With DFT (r2SCAN), we obtain for cadmium monoxide (CdO) in P42/mnm an E_form of -1.1 eV per atom. Experiment gives CdO (cubic, Fm-3m) a formation enthalpy of -1.339 eV/atom (298 K).
With DFT (r2SCAN), we obtain for KCu8Se2 in Cmmm an E_form of -0.3 eV per atom.
With DFT (r2SCAN), we obtain for LiTl2GaF6 in Fm-3m an E_form of -2.6 eV per atom.
With DFT (r2SCAN), we obtain for KAgH3 in Pm-3m an E_form of 0.0 eV per atom.
Calculations on YScIr2 in P4/mmm with DFT (r2SCAN) yield an E_form of -1.0 eV per atom.
Calculations on K2LiNbO4 in P21 with DFT (r2SCAN) yield an E_form of -2.4 eV per atom.
Calculations on BaAu2H4 in P-3m1 with DFT (r2SCAN) yield an E_form of -0.3 eV per atom.
With r2SCAN+rVV10, we obtain for Gd3TiBi5 in P63/mcm an E_form of -0.8 eV per atom.
Calculations on La3Sb in Pm-3m with DFT (r2SCAN) yield an E_form of -0.7 eV per atom.
Calculations on Zn2AlSbTe2 in Imm2 with r2SCAN+rVV10 yield an E_form of -0.4 eV per atom.
With DFT (r2SCAN), we obtain for CuS in Cm an E_form of -0.3 eV per atom. Experiment gives CuS (P63/mmc) a formation enthalpy of -54 kJ/mol (298 K, thermochemical tables).
With DFT (r2SCAN), we obtain for LaSnSbO6 in P312 an E_form of -2.4 eV per atom.
With DFT (r2SCAN), we obtain for SrHg3Pb in I4mm an E_form of -0.3 eV per atom.
Calculations on Sc3ZrC3 in Amm2 with r2SCAN+rVV10 yield an E_form of -0.7 eV per atom.
With r2SCAN+rVV10, we obtain for LaScS2 in R-3m an E_form of -2.3 eV per atom.
With DFT (r2SCAN), we obtain for potassium tricyanomethide (KC4N3) in R-3c an E_form of 0.1 eV per atom.
Calculations on CaNiSn in Pnma with DFT (r2SCAN) yield an E_form of -0.5 eV per atom.
Calculations on YMgAl in F-43m with DFT (PBEsol) yield an E_form of -0.1 eV per atom.
With DFT (r2SCAN), we obtain for CaAlSi in P63/mmc an E_form of -0.4 eV per atom.
Calculations on LiOsB in P4/nmm with r2SCAN+rVV10 yield an E_form of -0.1 eV per atom.
Calculations on KTl2ScCl6 in Fm-3m with DFT (r2SCAN) yield an E_form of -1.9 eV per atom.
Calculations on TaO2Cl in Cmcm with DFT (r2SCAN) yield an E_form of -2.6 eV per atom.
Calculations on HgSiSe3 in C2221 with r2SCAN+rVV10 yield an E_form of -0.4 eV per atom.
With DFT (r2SCAN), we obtain for AcPd3 in R-3m an E_form of -0.8 eV per atom.